r2SCAN run on O2Ti-II finished: volume = 10.2 Å^3/atom [experiment: O2Ti (P42/mnm): volume = 10.41 Å³/atom (diffraction)]
LDA run on Ga4AlP5 (R3m) finished: me* = 0.33 m_0
PBEsol run on CoNiSi4 (R-3m), point defect As(Si) (4-fold site), 1 in 16 finished: density of electronic states g(E) within roughly 0.4 eV on either side of the Fermi level = 0.221 states/eV per atom
LDA run on Pb5S4Se (I4/mmm) finished: B0 = 64 GPa
PBEsol run on Pb2ZrTiO6 (Cm) finished: cell parameter a = 11.68 angstrom, b-axis lattice constant = 7.961 angstrom, lattice parameter c = 9.035 angstrom
HSE03 run on α-cristobalite GeO2 (P41212), (001) surface, 5.5 Å film finished: computed smallest valence-to-conduction band gap at the same k-point = 3.512 eV [experiment: bulk GeO2 (rutile, P42/mnm): band gap = 4.68 eV (10 K, optical absorption)]
r2SCAN run on Hf5N5O2 (C2/m) finished: formation energy from the elements = -2.44 eV/atom
PBEsol run on GeSi2Sn (P3m1) finished: cell parameter a = 4.062 angstrom, lattice parameter c = 6.731 angstrom, volumetric mass density = 4.273 g/cm^3, average distance from each atom to its closest neighbor = 2.457 angstrom, d_min (non-H atoms only) = 2.414 angstrom
SevenNet-l3i5 (machine-learned potential) run on GeSi (P2_1), point defect H(i) (q = 0), 32-atom cell, Ge-rich finished: defect formation enthalpy ΔHf = 0.78 eV
PBE run on BP, (110) film, about 11 Å thick finished: cell parameter a = 3.215 angstrom, b-axis lattice constant = 4.547 angstrom, average distance from each atom to its closest neighbor = 1.939 angstrom, separation of the outermost nuclei along the surface normal = 9.924 angstrom
PBE+D3 run on CdZnBr4 (C2/m) (remark: doubtful) finished: direction-averaged hole mass mh (harmonic mean) = 1.285 m_0
PBE run on Ge2Si6Ta2VW (I4mm) (remark: doubtful: it includes the strain energy of another functional's geometry) finished: E_mix (ref. WTaGeSi3 and VTaGeSi3, both P4mm) = -7.617 meV/atom